crystal; symmetry; measured; functional; result
MnTh2N3; Immm; -; r²SCAN; magnetic moment per atom 0.00 μB/atom
hexagonal K₆MnS₄; P6₃mc; volume 29.33 Å³/atom (diffraction); r2SCAN+rVV10; volume per atom 28.7 A^3/atom
triclinic Sr₂B₆O₁₁; P1; -; GGA-PBE; "crystal density 3.12 g cm⁻³; E_compound − E_competing phases 10 meV/atom; cohesion energy 6.58 eV per atom"
monoclinic Y₂NiSi₂; C2/m; -; r²SCAN; E_form -0.86 eV per atom
orthorhombic KSrZr₂F₁₁; Immm; -; r²SCAN; E_form -3.99 eV per atom
monoclinic Sr₂FeSbO₆; P2₁/m; -; r2SCAN+U; computed E_g (direct) 2.68 eV
Hg3S2; C2/m; -; HSE06+D3; magnetic moment per atom 0.00 μB/atom
rhombohedral LiNdTeS; R3̄m; -; r²SCAN; volume per atom 26.1 A^3/atom